Calculated properties

At the r2SCAN, against HSE06's band edges level, a Fe-for-Y substitution (Fe<sub>Y</sub>) in alpha-O<sub>7</sub>Si<sub>2</sub>Y<sub>2</sub> shows a defect's donor level, below the conduction-band bottom of 6.02 eV, a defect's acceptor level, above the valence-band top of 2.86 eV and a defect's deepest level, from the nearer band edge of 2.86 eV.

At the HSE level, rhombohedral HfO<sub>3</sub>Sr (space group #148) shows a calculated least direct gap of 6.27 eV, a calculated band gap with spin-orbit coupling of 6.20 eV, a density of 7.04 g/cm³ and an energy above competing phases of 67 meV/atom. In the lab, HfO3Sr (Pnma) shows a band gap of 6.1 eV (film, spectroscopic ellipsometry). In the lab, HfO3Sr (cubic perovskite, Pm-3m) shows a band gap of 6.1 eV. In the lab, HfO3Sr (perovskite) shows a density of 7.74 g/cm³ (from unit-cell volume).

According to HSE, monoclinic CdO<sub>32</sub>Sr<sub>7</sub>Ti<sub>12</sub> (space group #8) has a formation energy of -3.1 eV/atom.

According to r²SCAN, a neutral Bi vacancy (V<sub>Bi</sub>) in orthorhombic BaBiPd (space group #62) has a change of the net moment by a vacancy of 0.00 μB.

At the r²SCAN level, the (014) surface plane of orthorhombic N<sub>2</sub>NbSm (space group #62) shows a work function of 3.3 eV.

According to r2SCAN+rVV10, monoclinic Cr<sub>2</sub>Se<sub>4</sub>Tc (space group #12) has a calculated band gap of 0.0 eV.

According to r2SCAN+rVV10, trigonal InSiTe<sub>3</sub> (space group #162) has a barrier to sliding of 1.91 meV/Å² and a barrier to sliding, at the harder gap if there are two of 1.91 meV/Å².

At the PET-MAD, on structures that it relaxed and DFT didn't level, the (110) surface plane of cubic Co<sub>2</sub>FeSi (space group #225) (remark: on (110)) shows a barrier to splitting gaseous H2 by a learned potential, which relaxed the structures of 0.00 eV.

At the r²SCAN level, the (100) surface plane of cubic Cr<sub>2</sub>CuSe<sub>4</sub> (space group #227) shows an adsorption energy of whole H2O in r2SCAN of -0.83 eV.

According to G0W0 from r2SCAN, Mg2SnGeP4 (space group I-4) (start: r²SCAN) has a least direct gap by G0W0 from r2SCAN of 2.46 eV and an excess of the least direct gap over the band gap by G0W0 from r2SCAN of 0.00 eV.

At the r2SCAN, against HSE06's band edges level, a Ga interstitial defect (Ga<sub>i</sub>) in orthorhombic Cu<sub>2</sub>S<sub>2</sub>Se<sub>2</sub>SnZn (space group #42) shows a defect's donor level, below the conduction-band bottom of 0.01 eV, a defect's acceptor level, above the valence-band top of 0.82 eV and a defect's deepest level, from the nearer band edge of 0.18 eV.

At the HSE level, orthorhombic AgGaMgSe<sub>3</sub> (space group #21) shows a volume of 26 Å³/atom.

At the HSE level, ilmenite NaSbO3 (space group R-3) shows a calculated least direct gap of 4.93 eV. Experiment gives NaSbO3 (R-3) a band gap of 3.6 eV (ilmenite).

At the r²SCAN level, the (102) surface plane of orthorhombic AlGe<sub>2</sub>Sr<sub>3</sub> (space group #62) (remark: perhaps lowered by a distortion) shows a surface energy of 0.6 J/m2.

According to r2SCAN+rVV10, triclinic Cs<sub>2</sub>GeO<sub>2</sub> (space group #2) has a density of 4.88 g/cm³, an energy above competing phases of 61 meV/atom and a cohesive energy of 3.85 eV/atom.

According to r²SCAN, tetragonal PdTe (space group #84) has a magnetic moment of 0.0 μB/atom.